orthorhombic calcium magnesium silicide in Pnma | rVV10 | volume per atom 22.8 Å3/atom; vs measured: volume 22.68 Å³/atom (100 K, diffraction)